Calculated properties

VNaO2 [C2/m] | PBEsol | density of states within about 0.4 eV of the Fermi level 0.548 states/eV per atom | largest spin moment on one atom 1.481 μB [experiment: ordered moment 0.98 μB (powder, for V)]
Al3Ni3Zr2Y [Ima2] | r2SCAN | density of states within about 0.4 eV of the Fermi level 0.530 states/eV per atom
Al2Zr4CN [P-31m] | PBEsol | density of states within about 0.4 eV of the Fermi level 0.362 states/eV per atom | energy relative to the P-3m1 order -17.91 meV/atom
InGa2B3P6 [P3m1] | vdW-DF-C09 | density of states within about 0.4 eV of the Fermi level 0.279 states/eV per atom